Calculated properties

Compound & Symmetry & Case & observed & Theory & Result \\
\hline
bct indium & - & - & - & DFT (PBE) & resistivity–mean free path product in the basal plane 7.337 10⁻¹⁶ Ω m²; ρ × λ parallel to the c axis 7.880 10⁻¹⁶ Ω m² \\
ordered Ta$_{0.75}$Nb$_{0.25}$ & Fm-3m, #225 & - & - & r2SCAN meta-GGA & near-Fermi-level density of states (DOS, window half-width ≈ 0.2 eV) 1.321 states/eV per atom; Fermi velocity averaged over the Fermi surface 5.762 10⁵ m/s \\
GaAlO$_3$ & R32, #155 & at 2.5 gigapascals & GaAlO3 (alloy, R-3c): band gap = 6.45 eV (film, XPS energy-loss onset) & GW (G0W0 from PBE) & calculated energy gap 6.1 eV \\
Sc5Al2N7 & C2/m & - & - & PET-OMAD-S (machine-learned potential) & compression modulus 211 GPa \\